formula & space group & system & functional & remark & mean atomic volume [Å3/atom] & measured \\
\hline
PtZrS$_{3}$Te & No. 156 & - & rVV10 & - & 23 & - \\
YLiOSe & No. 160 & - & LDA & - & 16 & - \\
CdCl$_{3}$ & No. 5 & - & PBEsol & doubtful & 32 & - \\
Al$_{3}$BN$_{4}$ & No. 215 & - & r2SCAN & - & 9 & - \\
PtSrTe & No. 109 & - & SCAN+rVV10 & - & 26 & - \\
ZnMg$_{3}$O$_{4}$ & No. 12 & at a pressure of 4.5 GPa & PET-OMat-S (machine-learned potential) & - & 10 & - \\
Ir$_{4}$Ru & No. 166 & - & PBEsol & - & 14 & - \\
Ga2AlP2As & P-3m1 & at 6 GPa & r2SCAN & - & 16 & - \\
Rh3In4 & Cmmm & - & r2SCAN & - & 18 & - \\
YSF (yttrium fluorosulfide) & No. 62 & biaxial ε$_{∥}$ = -1%, (001) plane & r2SCAN+D3(BJ) & - & 20 & unstrained YSF (P63/mmc): volume 19.88 Å³/atom (diffraction) \\
Mg$_{4}$Te$_{3}$Se & No. 38 & - & r2SCAN & - & 33 & - \\
CsBrF$_{2}$ & No. 58 & - & SevenNet-0 (machine-learned potential) & doubtful: it relaxed to a cell whose proportions differ from the given one's by over 8% & 29 & - \\
Zn$_{4}$SnSe$_{5}$ & No. 44 & - & r2SCAN & - & 25 & - \\
GaS (gallium(II) sulfide) & No. 166 & - & HSE06+D3 & - & 22 & GaS (P63/mmc): volume 21.57 Å³/atom (diffraction) \\
A15 IrV$_{3}$ & No. 223 & uniaxial strain ∥ [001]: +3% & BEEF-vdW & - & 14 & unstrained IrV3 (Pm-3n): volume 13.70 Å³/atom (diffraction) \\
C$_{4}$N$_{6}$ & No. 64 & at a pressure of 4 GPa & rVV10 & - & 11 & C4N6 (Cmce) at ambient pressure: volume 14.21 Å³/atom (150 K, diffraction) \\
Ag$_{2}$BaSiSe$_{4}$ & No. 121 & - & r2SCAN & - & 26 & - \\
Sn$_{7}$InAu$_{2}$ & No. 1 & - & PET-OMat-S (machine-learned potential) & - & 26 & - \\
Cd$_{3}$MgSeTe$_{3}$ & No. 160 & - & PET-MAD-S 1.6 (machine-learned potential) & - & 33 & - \\
CaGa6 & P4/mmm & - & PET-MAD-S 1.6 (machine-learned potential) & - & 20 & - \\
Na3MoO3F3 & R3 & - & r2SCAN & - & 13 & volume 13.31 Å³/atom (diffraction) \\
CuCo$_{3}$W$_{2}$ & No. 166 & - & SevenNet-l3i5 (machine-learned potential) & - & 12 & - \\
TeO3 & Pnna & - & r2SCAN & - & 13 & TeO3 (R-3c): volume 11.35 Å³/atom (diffraction) \\
periclase (magnesium oxide) & - & uniaxial strain ∥ [111]: +0.75% & WC & - & 9 & unstrained MgO (Fm-3m): volume 9.34 Å³/atom (300 K, diffraction) \\